DFT results

Compound, Space group, System, Method, Remark, Result, measured
anatase (titanium dioxide), -, -2% biaxial strain in the (100) plane, GFN1-xTB (tight binding), -, computed band gap 1.65 eV, "unstrained TiO2 (anatase, I41/amd): band gap = 3.3 eV (approximate value)"
rhombohedral Al2PSb, R3m, at 1 GPa, r2SCAN, without LO-TO splitting, top optical phonon 426 cm-1, -
tetragonal calcium molybdate, P4/nbm, -, r2SCAN, -, density 4.327 g/cm³; mean distance to the nearest neighbour 1.894 Å; lattice constant a 5.572 Å; lattice constant c 4.945 Å; mean distance from the Ca site to its 6 nearest neighbours 2.452 Å, "CaMoO4 (powellite, I41/a): density = 4.23 g/cm³ (specific gravity of mineral)"
tetragonal HfAuAg, I4mm, -, HSE06, -, density of states within about 0.2 eV of the Fermi level 0.301 states/eV per atom; mean Fermi velocity 2.533 10⁵ m/s, -
RePt3, I4/mmm, -, HISS, -, bulk modulus 346 GPa, -
trigonal CaSn2Se3, P-3m1, -, DD-RSH-CAM, -, computed band gap 0.64 eV, -
infinite-layer SrCuO2, P4/mmm, -, PBEsol, without LO-TO splitting, top optical phonon 518 cm-1, "SrCuO2 (Cmcm): highest zone-centre phonon = 580 cm⁻¹ (single crystal, polarized far-infrared reflectivity fit)"
orthorhombic Ga3Al2P3As2, Imm2, -, N12, -, volume 20.8 Å³/atom, -